Simulation summary

formula & symmetry & system & functional & theoretical E_g [eV] & observed \\
\hline
B2PAs & R3m & biaxially strained by +1.2% in the (10-10) plane & GW (G0W0 from PBEsol) & 1.55 & - \\
ordered Cd0.8Zn0.2S & I-4m2 & biaxially strained by -1.6% in the (001) plane & HSE & 2.24 & - \\
AgHgPS4 & I-4 & - & r2SCANh & 2.37 & AgHgPS4 (Pc): band gap 2.63 eV (optical band gap) \\
CoN & P6_3mc & - & HSE & 0.00 & - \\
LaPtAlO6 & P312 & - & rev-vdW-DF2 & 0.00 & - \\
Nb2WSi3C6 & P3m1 & - & vdW-DF3-opt1 & 0.00 & - \\
Sc2ZrIn & P4/mmm & - & GGA-PBEsol & 0.00 & - \\
CdHgSeTe & P3m1 & - & TPSSh & 0.00 & - \\
YFeB & P4/nmm & 16 GPa & GGA-PBEsol & 0.00 & - \\
BaCaTaNbO6 & F-43m & ε = +3% along [001], all other strain components zero & HSE & 0.00 & - \\
CaMg2P2 & I4/mmm & - & B3PW91 & 1.47 & - \\
LaY3Zn3Ga & R3m & R3m order with 25% unlike pairs & GGA-PBEsol & 0.00 & - \\